Computed values

triclinic Ga3Sr3N5 (No. 2); HISS; calculated electronic band gap at the HISS level: 3.21 eV; offset of the lowest direct gap above the band gap calculated with HISS: 0.00 eV
monoclinic Ga2Cu2Se3S (No. 5); HISS; calculated electronic band gap at the HISS level: 2.04 eV; offset of the lowest direct gap above the band gap calculated with HISS: 0.00 eV [expt.: CuGaS0.5Se1.5 (alloy, I-42d): band gap 1.87 eV (experimental value quoted from Samanta)]
tetragonal AlBiTeCl4 (No. 82); HISS; calculated electronic band gap at the HISS level: 3.06 eV; offset of the lowest direct gap above the band gap calculated with HISS: 0.03 eV
defect chalcopyrite mercury gallium sulfide; HISS; calculated electronic band gap at the HISS level: 3.13 eV; offset of the lowest direct gap above the band gap calculated with HISS: 0.00 eV [expt.: band gap 2.84 eV (300 K, same data interpreted as direct gap, unpolarized, optical measurements)]